Computed values

formula, symmetry, system, theory, remark, result, experiment
Ni3Sn-type Ni3In, -, +3% biaxial strain in the (0001) plane, HSE06, -, calculated band gap E_g 0.0 eV, "unstrained Ni3In (P63/mmc): band gap = 0 eV (a metal, no gap)"
NbSn2S3Te2Se, Cm, -, HSE06+D3(BJ), -, density of states within about 0.2 eV of the Fermi energy 0.256 states/eV per atom, -
AgInSn, F-43m, -, HSE06, -, formation energy from the elements 0.1 eV per atom, -
BeTiIrGa, F-43m, -, LDA, doubtful, electron effective mass m* 4.04 mₑ, -
cadmium metaborate (CdB2O4), I4/m, -3.6% uniaxial strain along [001], PBEsol, -, electron effective mass m* 0.60 mₑ, -
CaTlO6I, P312, -, HSE06, -, volumetric mass density 6.106 g/cm³; ⟨d_NN⟩ 1.975 Å; cell parameter a 5.455 Å; c lattice constant 4.932 Å; mean distance between the calcium site and the 6 closest atoms 2.429 Å, -
Zr3Pt4As4, I-42m, -, PET-OMat-S (machine-learned potential), -, formation energy from the elements -0.8 eV per atom, -
Fe3Co3Pt2, Pmm2, -, r2SCAN, -, net magnetization 1.9 μ_B/atom, -
In4Al3N2P5, R3m, -, PET-OMat-S (machine-learned potential), -, atomic volume 21 Å3/atom, -
Zr4Nb5, P-3m1, -, r²SCAN+SOC, -, atomic volume 20 Å3/atom, -
NbRu3, I4/mmm, -1.2% uniaxial strain along [001], PBEsol, -, atomic volume 14 Å3/atom, -
Hf2Ti2SnS10, C2/m, at 6 GPa, r²SCAN+D3(BJ), -, cell parameter a 21.15 Å; unit-cell parameter b 3.475 Å; c lattice constant 8.094 Å; volumetric mass density 5.221 g/cm³; ⟨d_NN⟩ 2.434 Å; shortest Sn–neighbor distance in the first coordination shell 2.497 Å, -
B7N3As2Sb2, R3m, -, revTPSS, -, density of states within about 0.4 eV of the Fermi energy 0.116 states/eV per atom, -
Ta3Au5, P4/mmm, -, r2SCAN, -, volumetric mass density 18.11 g/cm³; ⟨d_NN⟩ 2.824 Å; cell parameter a 3.496 Å; c lattice constant 11.46 Å; mean distance between the tantalum site and the 10 closest atoms 2.855 Å, -
OCl2, I4_1/amd, at 0.5 GPa, EV93, doubtful, hole effective mass (harmonic mean over directions) 4.494 mₑ, -
Zn3STe2, I2_12_12_1, -, r2SCAN, -, ΔE relative to the C222 configuration 7.326 meV atom⁻¹, -
NiGaO3, P6_3/mmc, -, MACE-MPA-0 (machine-learned potential), -, atomic volume 11 Å3/atom, -
orpiment (As2S3), P21/c, -1.2% uniaxial strain along [001], r²SCAN+D3(BJ), -, electron effective mass m* 1.13 mₑ, -
TlCoF6, R-3, -, PBEsol, -, spin polarisation in the vicinity of the Fermi level -99.89 %; largest atomic spin magnetic moment 3.083 Bohr magnetons, -
LiNbPt2, P4/mmm, -, PBEsol, doubtful, average band velocity magnitude at E_F 5.595 10⁵ m/s, -
TlInCuCl2Br2, Cmcm, -, HSE06, doubtful: it includes the strain energy of another functional's geometry, formation energy from the elements -0.7 eV per atom, -
β-niobium subcarbide, P-31m, at 9 GPa, r2SCAN, -, calculated band gap E_g 0.0 eV, "NbC0.5 (alloy, orthorhombic) at ambient pressure: band gap = 0 eV (a metal, no gap)"
BFN (Ba2FeNbO6), P4/mmm, P4/mmm order with 67% unlike pairs, r2SCAN, -, largest atomic spin magnetic moment 4.127 Bohr magnetons; ΔE relative to the Fm-3m configuration 21.94 meV atom⁻¹, -
GdInS2, R-3m, -, LDA, -, net magnetization 1.8 μ_B/atom, -